Crystal & Symmetry & Case & Functional & Remark & Result & experimental value \\
\hline
Br4 Cs1 In2 Tl1 & P2/m & - & PBEsol & doubtful & conduction-band effective mass 0.36 mₑ & - \\
B2 Mg1 S6 Sr2 & C2/m & - & PBEsol & - & directional harmonic mean hole mass ⟨1/m$_{h}$*⟩⁻¹ 0.615 mₑ; highest phonon frequency at q = 0 for the cell used in the calculation 862.4 1/cm & - \\
Ge1 O6 Sn1 Ti1 & P312 & - & evGW0@r2SCAN & - & calculated minimum direct energy gap 4.659 eV & - \\
C2 N3 Ta4 V1 & P3m1 & - & r2SCAN & doubtful & 300 K lattice-scattering resistivity along c 587.0 μΩ-cm & - \\
Au1 Cu1 Pt1 Ti1 & I$\bar{4}$m2 & - & HSE06 & - & calculated energy band gap 0.0 eV & - \\
MnCo4 & I4/m & - & r2SCAN & doubtful & enthalpy of formation 0.0 eV atom⁻¹ & - \\
Al1 Au1 Cu1 Zr1 & F$\bar{4}$3m & constrained to the ZrNiCuAl lattice & HISS & doubtful & mean carrier speed at the Fermi energy 8.081 10⁵ m/s & - \\
Lu1 N3 Zr2 & P$\bar{3}$m1 & - & optB88-vdW & - & atomic volume 13 Å³/atom & - \\
Ag3 As1 & Pm$\bar{3}$m & - & HSE06 & - & atomic volume 31 Å³/atom & - \\
Al3 In2 P5 & R3m & - & PBEsol & - & bulk elastic modulus 78 GPa & - \\
O5 Sr2 Zn3 & Immm & - & HISS & - & calculated energy band gap 2.8 eV & - \\
Pb4 S1 Se1 Te2 & R$\bar{3}$m & - & PBEsol & - & bulk elastic modulus 50 GPa & - \\
Ag3 Ga2 & P$\bar{3}$m1 & - & LDA & - & lowest optical-branch frequency at the BZ center (negative for an imaginary mode) 64.12 1/cm & - \\
Li1 Na2 Sb1 Se4 & I$\bar{4}$ & constrained to the Na$_{2}$LiPSe$_{4}$ lattice & HSE06 & - & calculated energy band gap 2.2 eV & - \\
fergusonite YNbO4 & C2/c & - & mTASK & - & calculated energy band gap 4.9 eV & band gap 4.55 eV (monoclinic fergusonite, powder, UV-vis diffuse reflectance) \\
Cd4 Mg1 S4 Te1 & Imm2 & - & HSE06 & - & calculated energy band gap 1.8 eV & - \\
Ca1 O1 Ru2 S5 & Cm & - & MACE-MPA-0 (machine-learned potential) & doubtful: it relaxed to a cell whose proportions differ from the given one's by over 8% & enthalpy of formation -0.7 eV atom⁻¹ & - \\
As1 O6 Sb1 Sr1 & P312 & - & r2SCAN & - & enthalpy of formation -2.0 eV atom⁻¹ & - \\
Bi4 S1 Se5 & C2/m & - & r2SCAN & - & atomic volume 31 Å³/atom & - \\
Cd1 Mg1 O4 Zn2 & Cmmm & under +2.25% shear between [010] and [001] & vdW-DF2 & - & calculated minimum direct energy gap 0.784 eV & - \\
KNaLiAsS4 & I-4 & - & HSE06 & - & highest phonon frequency at q = 0 for the cell used in the calculation 421.2 1/cm; formation energy referenced to the I$\bar{4}$2m phases of KNa$_{2}$AsS$_{4}$ and KLi$_{2}$AsS$_{4}$ -8.555 meV/atom & - \\
Cd1 Mg3 & Pm$\bar{3}$m & - & HSE06 & - & density of states within about 0.2 eV of the Fermi energy 0.379 states/eV per atom & - \\
Ga1 I4 Na1 Rb2 & P2/m & - & PBEsol & - & atomic volume 40 Å³/atom & - \\
As4 Be1 Ge1 Si1 Zn1 & I$\bar{4}$ & - & PBEsol & - & calculated minimum direct energy gap 1.121 eV & - \\
Al4 Ti3 W1 & C2/m & - & r2SCAN & - & ⟨d⟩ from the W site to its 12 NNs 2.804 angstrom & - \\
Si1 Ti1 & Cmcm & - & PBEsol & - & enthalpy of formation -0.8 eV atom⁻¹ & Si1 Ti1 (Pnma): formation enthalpy -39.2 kcal/mol (298 K) \\
NiIn2 & I4/mcm & - & PBEsol & without LO-TO splitting & highest-frequency Γ mode without LO–TO splitting 207 1/cm & - \\
Ba1 La1 Zn4 & P6/mmm & - & r2SCAN & without LO-TO splitting & highest-frequency Γ mode without LO–TO splitting 151 1/cm & - \\
C2 Ti3 V1 & R$\bar{3}$m & constrained to the Ti$_{3}$TaC$_{2}$ lattice & AM05 & - & density of states within about 0.4 eV of the Fermi energy 0.724 states/eV per atom & - \\
MgZn4SeTe4 & Imm2 & +2.4% uniaxial strain along [001], other dimensions held & r2SCAN & - & calculated energy band gap 1.7 eV & - \\
Bi2 O7 Sr2 & Imma & - & HSE06 & - & unit-cell edge length a 7.774 angstrom; lattice parameter b 10.78 angstrom; unit-cell parameter c 7.871 angstrom; mass per unit volume 7.101 g/cm³; average distance from each atom to its closest neighbor 2.140 angstrom; shortest Sr–neighbor distance in the first coordination shell 2.399 angstrom & - \\
Tl2GeS & I-42d & - & LDA & - & enthalpy of formation 0.0 eV atom⁻¹ & - \\